DFT results

1. ordered Sn₀.₂₅Si₀.₇₅ (R3̄m), +3% (0001) biaxial strain: DFT-r2SCAN volume 24.7 Å³/atom
2. SrHfF₆ (Fm3̄m), input cell with Fm-3m symmetry: DFT-r2SCAN lowest optical phonon at the zone centre (negative if imaginary) 20.78 cm⁻¹, mean electronic relative permittivity 1.820, long-wavelength refractive index (mean over directions) 1.349, birefringence (extraordinary less ordinary index) 0.000
3. ZnC₄H₄S₄ (C2): DFT-PBEsol volume 16.3 Å³/atom
4. ordered AlP₀.₂₅As₀.₂₅Sb₀.₅ (Cm): DFT (LDA) volume 24.6 Å³/atom
5. Ca₂InO₃F (P4/nmm): DFT-PBEsol hole mass (harmonic mean over directions) 0.839 m_e
6. SrAg₂AlGe (Imm2): r²SCAN+SOC density of states within about 0.2 eV of the Fermi level 0.377 states/eV per atom
7. Pd3In (Pm-3m): SCAN density of states within about 0.2 eV of the Fermi level 0.766 states/eV per atom, mean Fermi velocity 3.731 10⁵ m/s
8. ordered Cd₀.₂Mg₀.₄Zn₀.₄S₀.₄Te₀.₆ (Cm): DFT-r2SCAN density 4.458 g/cm³, mean distance to the nearest neighbour 2.492 Å, lattice constant a 14.14 Å, lattice constant b 4.269 Å, lattice constant c 10.50 Å, β of the conventional cell 119.7 °
9. Mg2C (Fm-3m), +0.75% biaxial strain in the (110) plane: DFT-r2SCAN static dielectric constant 15.5
10. Na₂LiAg₃C₆ (R32), uniaxially strained by +2.25% along [112̄0]: DFT-r2SCAN lowest optical phonon at the zone centre (negative if imaginary) 36.53 cm⁻¹, mean electronic relative permittivity 3.559, long-wavelength refractive index (mean over directions) 1.887
11. ordered Cd₀.₂₅Zn₀.₂₅Hg₀.₅Se₀.₂₅Te₀.₇₅ (Cm): HISS calculated band gap 1.05 eV
12. AuYTe₂ (R3m): r²SCAN+rVV10 volume 33.9 Å³/atom
13. 1T-PdSe₂ (P3̄m1), uniaxially strained by +1% along [0001]: DFT-r2SCAN lattice constant a 3.753 Å, lattice constant c 5.080 Å, density 7.085 g/cm³, mean distance to the nearest neighbour 2.526 Å, shortest distance from Pd to its first shell of neighbours 2.526 Å, longest distance from Pd to its first shell of neighbours 2.526 Å [measured: unstrained PdSe2 (distorted pyrite-type orthorhombic, Pbca): density 6.77 g/cm³]
14. Fr₂CsAgF₆ (Fm3̄m): PET-MAD-S 1.6 (machine-learned potential) volume 22.1 Å³/atom
15. CaI₂ (P4₂/mnm): DFT-PBEsol volume 41.2 Å³/atom
16. Cd₄BiTeSBr (I4̄m2): DFT-PBEsol density of states within about 0.2 eV of the Fermi level 0.327 states/eV per atom
17. Ta₂NbWRu₂ (Cmmm): DFT (LDA) (remark: doubtful: it includes the strain energy of another functional's geometry) formation energy -0.24 eV/atom
18. Zr4S2Te5Se (P1): DFT (LDA) (remark: doubtful: it includes the strain energy of another functional's geometry) formation energy -1.12 eV/atom
19. ordered Mg₀.₄Zn₀.₆S₀.₄Te₀.₆ (R3m): DFT-PBEsol bulk modulus 50 GPa
20. zinc-blende CaO: SevenNet-0 (machine-learned potential) formation energy -2.82 eV/atom [measured: CaO (Fm-3m): formation enthalpy -635 kJ/mol (298 K, Kubaschewski thermochemical tables)]
21. ordered In₀.₆Al₀.₄P₀.₈Sb₀.₂ (Imm2), uniaxially strained by -0.8% along [100]: DFT-PBEsol energy relative to the unstrained cell 0.464 meV/atom, uniaxial stress, positive in tension -0.748 GPa
22. L12-ordered Ni₃Co: DFT (LDA) volume 10.1 Å³/atom
23. AlB₂P₂As (Imm2): MACE-MPA-0 (machine-learned potential) elastic Debye temperature 519.4 K
24. LiHgBiF6 (P3), -0.5% uniaxial strain along [0001]: DFT-PBEsol calculated smallest direct gap 3.800 eV
25. layered LiNbO₂, -1% (101̄0) biaxial strain: SOGGA (remark: without LO-TO splitting) highest zone-center phonon 717 cm-1
26. VPd₂Cu (P4/mmm): PET-OMAD-S (machine-learned potential) elastic constant C44 113.0 GPa, Poisson's ratio (Hill average) 0.321, longitudinal speed of sound in a polycrystal 5.336 km/s, transverse speed of sound in a polycrystal 2.737 km/s, elastic Debye temperature 385.1 K
27. ordered Hf₀.₅Zr₀.₂₅Ti₀.₂₅O₂ (Cmm2): DFT-r2SCAN lattice constant a 6.754 Å, lattice constant b 6.776 Å, lattice constant c 6.336 Å, density 7.147 g/cm³, mean distance to the nearest neighbour 2.021 Å
28. Ti₂Zn₂Sn (Cmmm): DFT-r2SCAN formation energy -0.26 eV/atom
29. La₄GaPS₂ (P2/m): DFT-r2SCAN volume 27.7 Å³/atom
30. Cu₄TiTe₄ (I4̄2m): PET-OMAD-S (machine-learned potential) (remark: without LO-TO splitting) highest zone-center phonon 273 cm-1
31. B3P2Sb (P3m1), +0.75% biaxial strain in the (0001) plane: revTPSS energy relative to the unstrained cell 1.596 meV/atom, mean in-plane stress, positive in tension 2.519 GPa
32. ordered Si₀.₅Ge₀.₅ (Imm2), P = 0.5 GPa: DFT-r2SCAN calculated smallest direct gap 0.543 eV